Calculated properties

With PBEsol, we obtain for ordered AlAs0.5Sb0.5 in R3m (-0.5% uniaxial deformation along [11-20]) (remark: without LO-TO splitting) an ω_max(Γ) of 356 cm^-1.

Calculations on layered hexagonal MgMoN2 ((10-10) biaxial strain, ε∥ = +4.5%, ε⊥ = 0) with r2SCAN (remark: without LO-TO splitting) yield an ω_max(Γ) of 717 cm^-1.

With PET-OMat-S (machine-learned potential), we obtain for Al6PAs5 in P-4m2 (remark: without LO-TO splitting) an ω_max(Γ) of 427 cm^-1.

Calculations on orthorhombic cesium lead bromide in Pnma (+2.4% uniaxial deformation along [100]) with r2SCAN (remark: without LO-TO splitting) yield an ω_max(Γ) of 148 cm^-1.

With HSE06, we obtain for ScZrRuIr in F-43m (remark: without LO-TO splitting) an ω_max(Γ) of 270 cm^-1.

Calculations on tetragonal scheelite BVO in I41/a ((001) biaxial strain, ε∥ = +2%, ε⊥ = 0) with r2SCAN (remark: without LO-TO splitting) yield an ω_max(Γ) of 805 cm^-1. In experiments on unstrained BiVO4 (monoclinic fergusonite-type (scheelite-derived), C2/c), the highest zone-centre phonon is 830 cm⁻¹ (single crystal, 300 K, Raman spectroscopy).

Calculations on Co2 Sb2 V1 W1 in P-4m2 with PBEsol (remark: without LO-TO splitting) yield an ω_max(Γ) of 273 cm^-1.

Calculations on Cd1 F6 Rh1 in R-3 with r2SCAN (remark: without LO-TO splitting) yield an ω_max(Γ) of 605 cm^-1.

With GFN1-xTB (tight binding), we obtain for ordered Sn0.375Si0.125Ge0.5 in Cm (remark: without LO-TO splitting) an ω_max(Γ) of 305 cm^-1.

Calculations on Nb1 O4 Tl1 in Pnc2 (lattice fixed to that of InNbO4) with r2SCAN (remark: without LO-TO splitting) yield an ω_max(Γ) of 851 cm^-1.

Calculations on Ca2 O3 Sr1 in P-3m1 (at p = 3 GPa) with LDA (remark: without LO-TO splitting) yield an ω_max(Γ) of 521 cm^-1.

With rVV10, we obtain for SiCl4 (silicon tetrachloride) in C2/c (at p = 3 GPa) (remark: without LO-TO splitting) an ω_max(Γ) of 602 cm^-1.

With r2SCAN, we obtain for H4 La4 S2 Se1 Te1 in C2/m ((010) plane strained biaxially by +0.75%) (remark: without LO-TO splitting) an ω_max(Γ) of 1044 cm^-1.

With PET-OMat-S (machine-learned potential), we obtain for Mn2B2Si in Cmmm (-0.8% biaxial strain in the (001) plane) (remark: without LO-TO splitting) an ω_max(Γ) of 873 cm^-1.

Calculations on GeSe2 in Pa-3 with MACE-MPA-0 (machine-learned potential) (remark: without LO-TO splitting) yield an ω_max(Γ) of 227 cm^-1.

With PET-OMAD-S (machine-learned potential), we obtain for Mo5 Ta1 W2 in I4/mmm (remark: without LO-TO splitting) an ω_max(Γ) of 255 cm^-1.